Relaxed structures from a DFT study of Ni on Sc's site in Sc2O3 (Ia-3)

They can include metastable forms and reference structures, such as a clean host or a free molecule. Learned potentials proposed many of the starting structures, and made any amorphous part.

A periodic cell (NiO48Sc31, net moment 3 μB), relaxed in DD-RSH-CAM:
80
Lattice="0 0 -9.8336 0 9.8336 0 9.8336 0 0" pbc="T T T"
Sc 7.397 2.071 -9.827
Sc 2.445 2.8 -9.82
O 8.509 8.57 -8.961
O 3.55 1.3 -8.893
O 6.31 3.618 -8.893
O 1.382 6.231 -8.898
O 8.956 1.323 -8.574
O 6.233 0.938 -8.452
O 0.94 3.55 -8.535
O 8.539 5.882 -8.461
O 5.86 6.306 -8.546
O 3.953 8.455 -8.541
O 1.264 8.955 -8.506
O 3.62 3.973 -8.449
Sc 0.01 7.403 -7.762
Sc 4.928 2.461 -7.732
Sc 2.802 0.015 -7.387
Sc 2.104 4.927 -7.374
Sc 7.027 4.926 -7.382
Sc 7.759 9.823 -7.401
Sc 0.017 2.446 -7.034
Sc 4.913 7.38 -7.029
O 1.301 0.94 -6.283
O 8.544 3.97 -6.313
O 3.619 5.865 -6.297
O 6.214 8.89 -6.311
O 3.975 1.387 -6.213
O 5.862 3.538 -6.217
O 0.943 6.311 -6.218
O 8.895 8.452 -6.234
O 8.454 1.294 -5.886
O 1.385 3.621 -5.861
O 6.293 6.211 -5.865
O 3.522 8.543 -5.866
Sc 4.915 -0.001 -4.919
Sc 9.832 0 -4.919
Sc 2.462 2.105 -4.907
Sc 7.378 2.81 -4.929
Sc 4.916 4.916 -4.919
Sc 9.831 4.917 -4.92
Sc 2.453 7.025 -4.908
Sc 7.369 7.727 -4.933
O 6.308 1.29 -3.974
O 3.536 3.621 -3.973
O 8.446 6.213 -3.976
O 1.375 8.54 -3.952
O 0.937 1.381 -3.603
O 8.889 3.523 -3.62
O 3.969 6.294 -3.623
O 5.858 8.446 -3.626
O 8.53 8.892 -3.555
O 3.617 0.944 -3.526
O 6.212 3.969 -3.541
O 1.287 5.861 -3.527
Sc 4.92 2.454 -2.81
Sc 9.816 7.385 -2.804
Sc 2.806 4.91 -2.455
Sc 7.727 4.905 -2.465
Sc 7.029 9.819 -2.453
Sc 2.074 0.008 -2.437
Sc 9.819 2.431 -2.076
Sc 4.902 7.371 -2.108
O 1.294 3.95 -1.379
O 6.212 5.861 -1.389
O 3.6 8.896 -1.385
O 8.567 0.877 -1.333
O 5.877 1.376 -1.298
O 3.969 3.525 -1.293
O 8.889 6.284 -1.303
O 0.874 8.511 -1.264
O 1.323 1.263 -0.879
O 8.449 3.603 -0.939
O 3.523 6.216 -0.944
O 6.28 8.533 -0.946
Ni -0.001 0.001 -0.002
Sc 4.916 0 -0.001
Sc 0 4.917 -0.003
Sc 4.916 4.915 -0.004
Sc 7.385 7.035 -0.017
Sc 2.433 7.762 -0.014

A periodic cell (NiO48Sc31, charge -3), relaxed in DD-RSH-CAM:
80
Lattice="0 0 -9.8336 0 9.8336 0 9.8336 0 0" pbc="T T T"
Sc 2.369 2.771 -9.755
Sc 4.899 4.893 -9.83
Sc 9.822 4.933 -9.827
Sc 7.375 7.024 -9.799
Sc 2.417 7.736 -9.805
Sc 4.932 9.828 -9.829
Ni 0.345 1.12 -9.616
O 3.586 1.299 -8.884
O 6.286 3.605 -8.897
O 1.37 6.196 -8.917
O 8.254 8.404 -8.69
O 6.212 0.938 -8.459
O 8.782 1.469 -8.479
O 8.517 5.791 -8.462
O 5.835 6.263 -8.524
O 4.047 8.469 -8.531
O 0.907 3.693 -8.446
O 3.613 3.965 -8.425
O 1.415 8.674 -8.248
Sc 4.926 2.439 -7.738
Sc 9.807 7.413 -7.739
Sc 2.769 0.004 -7.416
Sc 7.021 4.892 -7.385
Sc 2.089 4.954 -7.378
Sc 7.736 9.817 -7.407
Sc 0.048 2.433 -7.051
Sc 4.932 7.393 -7.02
O 1.31 0.937 -6.255
O 8.532 3.971 -6.284
O 3.636 5.866 -6.29
O 6.217 8.893 -6.281
O 3.982 1.392 -6.206
O 5.862 3.529 -6.202
O 0.933 6.281 -6.206
O 8.903 8.453 -6.158
O 6.307 6.206 -5.852
O 8.47 1.301 -5.825
O 1.403 3.616 -5.833
O 3.553 8.53 -5.849
Sc 9.829 0.004 -4.902
Sc 2.451 2.083 -4.902
Sc 7.402 2.803 -4.903
Sc 0.001 4.899 -4.92
Sc 4.918 4.913 -4.909
Sc 2.449 7.013 -4.934
Sc 7.39 7.731 -4.909
Sc 4.911 9.832 -4.931
O 1.366 8.514 -4.054
O 6.276 1.297 -3.995
O 3.535 3.617 -3.965
O 8.447 6.197 -3.988
O 3.628 0.918 -3.552
O 0.943 1.366 -3.641
O 8.899 3.55 -3.617
O 3.974 6.293 -3.61
O 5.849 8.433 -3.635
O 6.21 3.97 -3.53
O 1.303 5.828 -3.55
O 8.535 8.87 -3.517
Sc 4.892 2.443 -2.804
Sc 0.027 7.369 -2.801
Sc 7.02 0.014 -2.464
Sc 2.125 9.744 -2.453
Sc 2.81 4.916 -2.419
Sc 7.731 4.922 -2.448
Sc 0.021 2.421 -2.091
Sc 4.926 7.373 -2.086
O 8.399 1.143 -1.617
O 6.196 5.842 -1.383
O 1.158 8.224 -1.432
O 3.689 8.885 -1.381
O 5.799 1.368 -1.302
O 3.982 3.544 -1.3
O 1.297 3.997 -1.343
O 8.867 6.322 -1.299
O 1.601 1.269 -1.109
O 6.325 8.53 -0.957
O 8.416 3.688 -0.94
O 3.553 6.201 -0.923
Sc 7.409 2.1 -0.058

A periodic cell (NiO48Sc31, charge -3), relaxed in DD-RSH-CAM:
80
Lattice="0 0 -9.8336 0 9.8336 0 9.8336 0 0" pbc="T T T"
Sc 7.374 7.031 -9.799
Sc 2.419 7.738 -9.814
Sc 2.384 2.76 -9.742
Ni 0.315 0.915 -9.586
O 3.625 1.304 -8.933
O 6.28 3.616 -8.896
O 1.373 6.199 -8.913
O 8.252 8.421 -8.69
O 0.881 3.661 -8.497
O 8.516 5.806 -8.463
O 5.835 6.273 -8.524
O 4.029 8.474 -8.536
O 6.189 0.926 -8.45
O 8.698 1.517 -8.424
O 3.605 3.97 -8.431
O 1.381 8.714 -8.293
Sc 4.923 2.44 -7.744
Sc 9.802 7.425 -7.741
Sc 2.737 0.062 -7.455
Sc 2.077 4.939 -7.389
Sc 7.024 4.896 -7.38
Sc 7.721 9.829 -7.39
Sc 0.078 2.397 -7.062
Sc 4.914 7.402 -7.022
O 8.531 3.984 -6.277
O 3.624 5.86 -6.3
O 6.21 8.892 -6.274
O 1.307 0.901 -6.212
O 3.976 1.396 -6.219
O 5.86 3.53 -6.206
O 0.928 6.279 -6.215
O 8.893 8.443 -6.152
O 1.402 3.609 -5.854
O 6.299 6.209 -5.852
O 8.473 1.294 -5.804
O 3.552 8.53 -5.845
Sc 2.452 2.08 -4.905
Sc 7.404 2.805 -4.916
Sc 0 4.898 -4.927
Sc 4.914 4.913 -4.915
Sc 2.45 7.019 -4.942
Sc 7.384 7.726 -4.901
Sc 4.91 9.83 -4.929
Sc 9.827 9.829 -4.895
O 6.294 1.299 -3.979
O 3.535 3.618 -3.967
O 8.447 6.191 -3.983
O 1.369 8.511 -4.04
O 3.632 0.923 -3.558
O 0.934 1.37 -3.644
O 8.902 3.538 -3.616
O 1.306 5.83 -3.554
O 3.976 6.295 -3.617
O 5.86 8.443 -3.625
O 6.213 3.973 -3.535
O 8.538 8.868 -3.502
Sc 4.9 2.446 -2.805
Sc 0.032 7.369 -2.797
Sc 2.126 9.761 -2.45
Sc 7.057 0.019 -2.439
Sc 2.811 4.913 -2.424
Sc 7.731 4.92 -2.448
Sc 0.034 2.427 -2.104
Sc 4.929 7.376 -2.095
O 8.493 1.082 -1.487
O 1.296 3.999 -1.35
O 6.199 5.844 -1.384
O 1.147 8.249 -1.422
O 3.69 8.888 -1.393
O 5.843 1.376 -1.307
O 3.996 3.55 -1.304
O 8.865 6.323 -1.3
O 1.623 1.341 -1.155
O 6.331 8.532 -0.964
O 8.432 3.67 -0.944
O 3.548 6.206 -0.929
Sc 7.396 2.107 -0.027
Sc 4.898 4.903 -0.001
Sc 9.822 4.941 -0.001
Sc 4.938 9.824 -0.001

A periodic cell (NiO48Sc31, atomic moments summing to 1 μB), relaxed in r2SCAN:
80
Lattice="0 0 -9.8336 0 9.8336 0 9.8336 0 0" pbc="T T T"
Sc 7.416 2.059 -9.813
Sc 2.458 2.806 -9.832
O 3.544 1.296 -8.896
O 6.33 3.616 -8.898
O 1.381 6.241 -8.897
O 8.412 8.515 -8.893
O 8.998 1.278 -8.596
O 0.936 3.536 -8.545
O 5.845 6.314 -8.546
O 3.926 8.444 -8.548
O 1.205 9.004 -8.543
O 6.228 0.931 -8.439
O 3.634 3.986 -8.43
O 8.542 5.846 -8.444
Sc 9.809 7.397 -7.764
Sc 4.932 2.462 -7.729
Sc 2.789 0.028 -7.393
Sc 2.103 4.936 -7.376
Sc 7.024 4.915 -7.378
Sc 7.746 9.788 -7.399
Sc 0.022 2.44 -7.044
Sc 4.897 7.377 -7.03
O 1.291 0.931 -6.302
O 8.551 3.967 -6.321
O 3.62 5.862 -6.304
O 6.198 8.884 -6.314
O 3.974 1.392 -6.215
O 5.858 3.521 -6.203
O 0.929 6.322 -6.212
O 8.9 8.429 -6.201
O 8.446 1.284 -5.896
O 1.395 3.626 -5.865
O 6.305 6.205 -5.857
O 3.498 8.556 -5.864
Sc 2.461 2.109 -4.914
Sc 7.386 2.795 -4.926
Sc 4.914 4.916 -4.917
Sc 9.832 4.917 -4.917
Sc 2.442 7.035 -4.909
Sc 7.367 7.723 -4.919
Sc 4.915 9.832 -4.917
Sc 9.832 9.831 -4.917
O 6.33 1.275 -3.969
O 3.524 3.626 -3.977
O 8.433 6.205 -3.97
O 1.384 8.547 -3.938
O 0.928 1.403 -3.633
O 8.899 3.508 -3.624
O 3.971 6.311 -3.631
O 5.854 8.439 -3.619
O 3.63 0.947 -3.52
O 6.21 3.969 -3.53
O 1.279 5.865 -3.511
O 8.538 8.9 -3.531
Sc 4.93 2.454 -2.805
Sc 9.807 7.391 -2.791
Sc 2.806 4.917 -2.457
Sc 7.727 4.897 -2.458
Sc 2.082 0.042 -2.435
Sc 7.039 9.802 -2.441
Sc 0.02 2.435 -2.07
Sc 4.897 7.369 -2.104
O 1.288 3.985 -1.391
O 6.195 5.844 -1.404
O 3.601 8.9 -1.394
O 8.623 0.828 -1.292
O 5.903 1.388 -1.287
O 3.984 3.518 -1.288
O 8.893 6.295 -1.289
O 0.83 8.552 -1.238
O 1.416 1.316 -0.941
O 8.447 3.589 -0.937
O 3.499 6.215 -0.937
O 6.285 8.534 -0.937
Sc 4.915 -0.001 -0.001
Sc 4.914 4.916 0
Sc 9.831 4.915 -0.001
Sc 7.371 7.025 -0.002
Sc 2.412 7.771 -0.02
Ni 9.831 9.832 -0.001
